trigonal Li2HfN2 (#164)
functional: r2SCAN meta-GGA
formation energy: -1.37 eV per atom

hexagonal ZnMoN2 (#186)
functional: r2SCAN meta-GGA
formation energy: -0.43 eV per atom

neodymium orthoferrite perovskite
functional: r²SCAN+U
formation energy: -2.81 eV per atom
observed: formation enthalpy = -1362 kJ/mol (298.15 K)

rhombohedral Hf4N3 (#166)
functional: GGA-PBEsol
formation energy: -1.67 eV per atom

Heusler Ni2NbGa (Fm-3m)
functional: r2SCAN meta-GGA
formation energy: -0.36 eV per atom

cubic antimony trisulfide (Sb2S3) (#227)
functional: HSE06+D3
formation energy: -0.13 eV per atom
observed: Sb2S3 (amorphous): formation enthalpy = -147 kJ/mol, or -0.305 eV/atom (298 K)

trigonal BaMnTeO6 (#149)
functional: r²SCAN+U
formation energy: -2.05 eV per atom

Ag2In2SeS3 (C2)
functional: HSE06 hybrid DFT
formation energy: -0.56 eV per atom